## CS2 in Cmce, #64, at a pressure of 0.5 GPa
r2SCAN+D3(BJ) results
lattice constant a: 6.033 Å
lattice constant b: 5.282 Å
density: 1.740 g/cm³
mean distance to the nearest neighbour: 1.552 Å
mean distance from the S site to its first shell of neighbours: 1.552 Å
measured: CS2 (Cmce): a = 6.344, b = 5.524, c = 8.997 Å (single crystal, 143 K, single-crystal X-ray diffraction, on the paper's own axes); CS2 (Cmce) at ambient pressure: density = 1.554 g/cm³